| formula | space group | case | method | remark | result | lab value |
|---|---|---|---|---|---|---|
| auricupride (AuCu3) | - | (311) surface, film thickness 5.6 Å | r2SCAN meta-GGA | - | workfunction 4.69 eV | - |
| tetragonal Hf2Al(100) slab | I4/mcm | film thickness 13.5 Å | BLYP | - | density of states within about 0.2 eV of the Fermi energy 0.977 states/eV per atom | - |
| LiFeSn2O6 | R3 | - | MS-B86bl | - | net magnetization 0.50 μB/atom | - |
| tetragonal Cd4AsSe2I | I-42m | neutral I-on-As antisite, supercell size: 32 atoms, reference: pure elements | DFT-LDA | doubtful: it includes the strain energy of another functional's geometry | ΔEf 0.59 eV | - |
| rhombohedral Ga2PbBr6 | R3 | neutral Pb-on-Ga antisite (site 1 of 2), 36-atom supercell | rVV10 | - | theoretical HOMO-LUMO gap 0.360 eV | - |
| SrCa2In2Ge | Cmcm | - | HSE06 hybrid DFT | - | theoretical band gap 0.00 eV | - |
| orthorhombic ZrCuGe | Pnma | - | HISS | - | density of states within about 0.4 eV of the Fermi energy 0.315 states/eV per atom | - |
| tetragonal GdPt2Ge2(100) slab | P4/nmm | film thickness 8.5 Å | HSE06 hybrid DFT | - | density of states within about 0.2 eV of the Fermi energy 0.247 states/eV per atom; spin polarization near the Fermi level 11.04 %; largest local spin magnetic moment μ_spin 7.109 μ_B | - |
| tetragonal La5Pd2Au | I4/mcm | neutral vacant La site (14-fold site), 32-atom supercell | vdW-DF-cx | - | density of states within about 0.4 eV of the Fermi energy 1.197 states/eV per atom | - |
| Ruddlesden-Popper Sr2TiO4 | - | - | DD-RSH-CAM | - | theoretical widest gap in the density of states around EF 4.915 eV; theoretical HOMO-LUMO gap 4.915 eV | band gap 3.46 eV (K2MgF4-type layered perovskite, powder, diffuse reflectance spectroscopy) |
| FeF2 | Pbcn | (001) surface, 9.8 Å film | HSE06 hybrid DFT | not the ground state | ionization potential (IP) 6.06 eV | - |
| orthorhombic Ba3SnCl2(100) slab | Immm | film thickness 9.5 Å | DFT (PBEsol) | - | γ_surf 0.49 J m⁻² | - |
| ScAu5 | - | (010)-oriented slab, thickness: approx. 8 Å | HSE06 hybrid DFT | - | density of states within about 0.2 eV of the Fermi energy 0.353 states/eV per atom | - |
| stannite Cu2HgSiTe4 | I-42m | Pd substitutional on Cu, 12.5% Pd substitution | r2SCAN meta-GGA | - | unit-cell edge length a 6.142 Å; c 11.94 Å; mean dopant–neighbour distance over the 4 closest atoms 2.621 Å; per-atom volume change ΔV/V0 0.495 % | - |
| hexagonal Ta2Co3Sn | P63/mmc | - | r2SCAN+rVV10 | - | density of states within about 0.4 eV of the Fermi energy 1.104 states/eV per atom | - |
| triclinic Ga5SiP2As3Sb | P1 | near configuration | OFR2 | doubtful: it includes the strain energy of another functional's geometry | E_int of the pair (< 0 for attraction) -0.100 eV | - |
| tetragonal TaAs2(001) slab | I4/mmm | film thickness 8.5 Å | MS1 | - | density of states within about 0.2 eV of the Fermi energy 0.505 states/eV per atom | - |
| orthorhombic YGe2NbO6(010) slab | Amm2 | film thickness 9.3 Å | SOGGA | - | conduction band minimum below the vacuum level 3.43 eV | - |
| orthorhombic Cu4ZnCdPb2Te8 | Amm2 | - | PET-OMat-S (machine-learned potential) | - | bulk modulus K 42 GPa | - |
| cubic Cs2NaBiCl6 | Fm-3m | neutral vacant Cs site, 30-atom supercell | DFT-LDA | - | net spin magnetisation per cell 0.974 μ_B; largest local spin magnetic moment μ_spin 0.068 μ_B | - |
| rhombohedral MgCu2Se2(11-20) slab | R-3m | film thickness 3.9 Å | HSE06 hybrid DFT | - | γ_surf 0.34 J m⁻² | - |
| monoclinic Ca4AlSn3 | C2/c | - | HSE12 | - | density of states within about 0.4 eV of the Fermi energy 0.170 states/eV per atom | - |
| orthorhombic Ba5SrTa2N6 | Amm2 | - | HSE06 hybrid DFT | doubtful | mh* (harmonic average over directions) 2.497 m_0 | - |
| monoclinic Ba2Pd6BSb | C2/m | neutral B interstitial, supercell size: 30 atoms, reference: pure elements | DFT (PBEsol) | - | ΔEf 0.68 eV | - |